DFT results

1. clausthalite (lead selenide), at p = 6 GPa: PBE bulk modulus 72 GPa [measured: PbSe (Fm-3m) at ambient pressure: bulk modulus 48.5 GPa]
2. hexagonal HfN2Nb (P-6m2): r2SCAN bulk modulus 300 GPa
3. rock salt lithium chloride (Fm-3m): PBEsol bulk modulus 35 GPa [measured: bulk modulus 29.8 GPa]
4. rhombohedral sodium yttrium sulfide (NaYS2) (R-3m), at p = 0.5 GPa: PET-OMAD-S (machine-learned potential) bulk modulus 53 GPa
5. rhombohedral ordered Ge0.5Si0.5C (R3m), ε_biax = +2.4% in the (0001) plane: PBEsol bulk modulus 151 GPa
6. tetragonal ordered GaP0.5Sb0.5 (P-4m2): PET-OMAD-S (machine-learned potential) bulk modulus 61 GPa
7. monoclinic In2Na2S3Se (Cm): PET-OMAD-S (machine-learned potential) bulk modulus 47 GPa
8. AlB2-type scandium diboride, at p = 5 GPa: PBEsol bulk modulus 220 GPa [measured: ScB2 (P6/mmm): bulk modulus 196 GPa (powder, high-pressure X-ray diffraction)]
9. L12 AuCu3: PET-OMAD-S (machine-learned potential) bulk modulus 151 GPa [measured: bulk modulus 152 GPa]
10. orthorhombic ordered Mo0.5W0.5Si2 (Cmmm): r2SCAN bulk modulus 227 GPa
11. matlockite-type BaFI: PBEsol bulk modulus 34 GPa [measured: bulk modulus 36 GPa (powder, high-pressure X-ray diffraction)]
12. tetragonal GeSiW (I4mm): PET-OMAD-S (machine-learned potential) bulk modulus 200 GPa